| crystal | space group | case | functional | remark | result | experiment |
|---|---|---|---|---|---|---|
| Al3 Bi5 Br12 | R3̄c, no. 167 | - | r²SCAN+rVV10 | - | bulk modulus 19 GPa | - |
| Au1 Br3 K1 | Pm3̄m, no. 221 | - | r2SCAN | - | energy of formation -0.91 eV/atom | - |
| Ga1 S2 Sc4 | Cmcm, no. 63 | - | r²SCAN+rVV10 | - | energy of formation -1.48 eV/atom | - |
| Co2 Ge7 U3 | Cmmm, no. 65 | - | r2SCAN | - | net moment 0.00 μB/atom | - |
| B7 Mg1 | Imma, no. 74 | - | HSE06 | - | calculated band gap 2.16 eV | band gap = 1.9 eV (single crystal, UV-vis spectroscopy) |
| Ca1 Ge1 O5 Sn1 | C2/c, no. 15 | - | HSE06 | - | calculated band gap 4.50 eV | - |
| Bi1 Fe1 O6 Sr1 Ti1 | R3, no. 146 | - | r²SCAN+U | - | largest atomic moment 3.97 μB; magnetisation 0.00 T; lead of parallel spins over the best other order -13 meV per magnetic atom | - |
| Sc11Ge10 | I4/mmm | (001) surface | r2SCAN | - | surface energy 1.25 J/m2 | - |
| Mg2PtSi2 | C2/m | - | r2SCAN | - | energy of the cheapest swap of two unlike atoms 0.75 eV | - |
| Ag26 Cu1 F27 | Fm3̄m, no. 225 | - | r2SCAN | - | energy of formation -1.16 eV/atom | - |
| Sr5Ge3 | I4/mcm | (112) surface | RPBE | - | adsorption energy of H by RPBE -0.56 eV | - |
| Mn5 O13 Sr5 | P4/m, no. 83 | - | r²SCAN+rVV10 | - | density 5.51 g/cm³; energy above competing phases 4 meV/atom; cohesive energy 5.49 eV/atom | - |
| Cu1 Lu1 S2 | P3m1, no. 156 | - | r2SCAN | - | density 6.49 g/cm³; energy above competing phases -19 meV/atom; cohesive energy 5.09 eV/atom | - |
| (101)-oriented P1 Ru1 Tm1 surface | Pnma, no. 62 | - | r2SCAN | on (101), next to P, Ru and Tm | energy of N2's fragments side by side in r2SCAN -0.29 eV | - |
| (134̄1)-oriented Ba2 F5 surface | R3̄m, no. 166 | - | r²SCAN+rVV10 | may be polar | surface energy 0.51 J/m2 | - |
| wolframite-type ScTaO4 | P2/c | - | HSE06+D3 | - | calculated band gap 5.90 eV | - |